Calculated properties

AlW3O8 (P-1) | r2SCAN+U | shear modulus 105 GPa | Young's modulus 273 GPa
tetragonal Ba<sub>2</sub>MoO<sub>4</sub> (I4/mmm) | DFT-HSE06 | density 6.63 g/cm³ | energy above competing phases 1 meV/atom
orthorhombic Sc<sub>4</sub>InSe<sub>6</sub> (Cmcm) | r2SCAN+rVV10 | shear modulus 33 GPa | Young's modulus 81 GPa
monoclinic CuNb<sub>3</sub>O<sub>8</sub> (P2<sub>1</sub>/c) | DFT-r2SCAN | volume 11.6 Å³ per atom; vs expt.: volume = 11.67 Å³/atom (diffraction)
FeGaTeO6 (P-31c) | DFT-HSE06 | computed band gap 3.51 eV
(10-1)-oriented monoclinic LaSnSe<sub>3</sub> surface (P2<sub>1</sub>/c) | r2SCAN+rVV10 (remark: perhaps lowered by a distortion) | surface energy 0.42 J/m²
orthorhombic Zr<sub>3</sub>BeO (Cmcm) | DFT-r2SCAN | density 6.24 g/cm³ | energy above competing phases 8 meV/atom | cohesive energy 6.00 eV/atom | states at Fermi level 0.76 per eV per atom
hexagonal LaNi<sub>4</sub>Cu (P-6m2) | DFT-r2SCAN | formation energy -0.22 eV per atom; vs expt.: LaNi4Cu (P6/mmm): formation enthalpy = -34.2 kcal/mol (298 K, aluminum solution calorimetry)
monoclinic HfV<sub>3</sub>O<sub>9</sub> (Cc) | r2SCAN+U | volume 13.7 Å³ per atom
rhombohedral Sc<sub>3</sub>SiTe<sub>2</sub> (R-3m) | DFT-r2SCAN | computed band gap 0.00 eV
orthorhombic RbCd<sub>2</sub>Cl<sub>5</sub> (Cmcm) | a hybrid's calculation of manganese's light (HSE06 ΔSCF on r2SCAN+U's structure, scaled to measurement) | energy of Mn²⁺'s emission 1.824 eV
(103)-oriented tetragonal ordered BeTe<sub>0.75</sub>Se<sub>0.25</sub> surface (I-42m) | r2SCAN+rVV10 | surface energy 0.79 J/m²
tetragonal CaPr<sub>2</sub>Te<sub>4</sub> (I-42d) | G0W0@r2SCAN (remark: 4f levels left out) | computed excess of the least direct gap over the band gap by G0W0, before the exciton 0.03 eV
Y3Ni3Zn (Cmcm) | DFT-r2SCAN | volume 18.8 Å³ per atom
orthorhombic TaV<sub>2</sub>F (Cmcm), spin-restricted | DFT-r2SCAN | formation energy -0.30 eV per atom
tetragonal Mg<sub>23</sub>Zn<sub>8</sub>FeTe<sub>32</sub> (P-42m) | r2SCAN+rVV10 | formation energy -0.85 eV per atom
orthorhombic Ca<sub>2</sub>VO<sub>4</sub>Br (Pbcm) | DFT-r2SCAN | volume 15.7 Å³ per atom
tetragonal K<sub>4</sub>TeO<sub>5</sub> (P4<sub>2</sub>/mnm) | DFT-HSE06 | volume 18.2 Å³ per atom
tetragonal Zn<sub>2</sub>SiS<sub>4</sub> (I-42m) | DFT-r2SCAN | bulk modulus 51 GPa
rhombohedral Ca<sub>2</sub>Hf<sub>7</sub>O<sub>16</sub> (R-3) | r2SCAN+rVV10 | volume 12.1 Å³ per atom; vs expt.: volume = 12.21 Å³/atom (diffraction)
Ba4Ge2Te5Se3 (P1) | DFT-r2SCAN | density 5.20 g/cm³ | energy above competing phases 12 meV/atom | cohesive energy 3.88 eV/atom
trigonal CrBe<sub>4</sub>Al (P-3m1) | DFT-r2SCAN | bulk modulus 115 GPa
tetragonal CuIn<sub>2</sub>AsS<sub>2</sub> (I-4m2), Zn<sub>i</sub> center | the study of a defect (r2SCAN, against HSE06's band edges) | defect's formation energy in mid-gap, under the growth that favours it 1.57 eV | interstitial's formation energy in mid-gap, from its element 0.77 eV
tetragonal Li<sub>5</sub>Sr<sub>3</sub>Cd<sub>2</sub> (P4/mbm) | r2SCAN+rVV10 | bulk modulus 19 GPa